1. CsSnBrCl2 (P4/mmm): PET-OMAD-S (machine-learned potential) enthalpy of formation -1.4 eV/atom
2. Hf2TaNbC2N2 (R3m, No. 160), 1 + 1 superlattice: r2SCAN (remark: doubtful: it includes the strain energy of another functional's geometry) enthalpy of formation -1.3 eV/atom
3. In3Ga3P5As (Cm, No. 8), 2 + 2 superlattice: MACE-MPA-0+D3(BJ) (machine-learned potential) enthalpy of formation -0.3 eV/atom
4. W2Re (Fmmm, No. 69): LDA (remark: doubtful: it includes the strain energy of another functional's geometry) enthalpy of formation 0.1 eV/atom
5. Mg4SSe2Te (I-42m, No. 121): MACE-MPA-0 (machine-learned potential) enthalpy of formation -1.2 eV/atom
6. In2AlGaSb2As2 (Pm, No. 6), 1 + 1 superlattice: PET-OMAD-S (machine-learned potential) enthalpy of formation -0.2 eV/atom
7. WMoSe2S2 (P3m1, No. 156), 4 + 4 superlattice: SCAN (remark: doubtful: it includes the strain energy of another functional's geometry) enthalpy of formation -0.7 eV/atom
8. Cd3ZnS2Te2 (Pm): PET-MAD-S 1.6 (machine-learned potential) enthalpy of formation -0.7 eV/atom
9. caesium selenide (Fm-3m, No. 225): PBE enthalpy of formation -1.1 eV/atom
10. calcium magnesium silicide (Pnma, No. 62): PET-OMat-S+D3(BJ) (machine-learned potential) enthalpy of formation -0.5 eV/atom
11. Zn4S2TeSe (P-4m2, No. 115), 2 + 2 superlattice: PBE (remark: doubtful: it includes the strain energy of another functional's geometry) enthalpy of formation -0.7 eV/atom
12. yttrium orthotantalate (P21, No. 4): PW91 (remark: doubtful: it includes the strain energy of another functional's geometry) enthalpy of formation -3.3 eV/atom [lab value: YTaO4 (M' monoclinic, P2/c): formation enthalpy = -2067 kJ/mol (powder, 298 K, oxide melt solution calorimetry with literature oxide enthalpies)]